Computed values

| Compound | Symmetry | Case | Functional | Remark | Theoretical VBM–CBM gap [eV] | experimental value |
|---|---|---|---|---|---|---|
| LaRhPdSbAs | - | (100) film, about 9 Å thick (on the ordered crystal's own axes), with Ir for the outermost Rh | HSE03 | - | 0.0 | - |
| Pt2Ag | P-3m1 | (0001) surface, 14.0 Å film | HISS | - | 0.0 | - |
| ZnVO3 | Pnma | - | DFT-HSE06 | doubtful | 1.6 | - |
| Sr2AuBi | Fm-3m, no. 225 | (110) surface plane, 11.1 Å film | DFT-HSE06 | - | 0.5 | - |
| lanthanum platinum borocarbide | I4/mmm, no. 139 | - | DFT-r2SCAN | - | 0.0 | band gap 0 eV (LuNi2B2C type, a metal, no gap) |
| TaWC2 | - | (11-20) film, about 7 Å thick, with Ti for the outermost Ta | HISS | - | 0.0 | - |
| Mg2Ge2PSb2As | C2, no. 5 | - | PBEsol+D3 | - | 0.4 | - |
| UAsS | P4/nmm, no. 129 | (100) surface plane, 9.5 Å film | DFT-HSE06 | - | 0.0 | bulk UAsS (P4/nmm): band gap 0 eV (a metal, no gap) |